Computed values

When triclinic Ag3Te2Cl (space group P-1) is calculated with r2SCAN+rVV10, the volume per atom is 25 A^3/atom. We ran r²SCAN on tetragonal Sc3Ni2Al (space group P4/mmm) and found that its volume per atom is 17 A^3/atom. When orthorhombic CuAsSe (space group Pnma) is calculated with r²SCAN, the volume per atom is 21 A^3/atom. Experiment gives CuAsSe (Pbcn) a volume of 21.29 Å³/atom (diffraction). We ran r²SCAN on triclinic Li4RhO4 (space group P-1) and found that its volume per atom is 10 A^3/atom.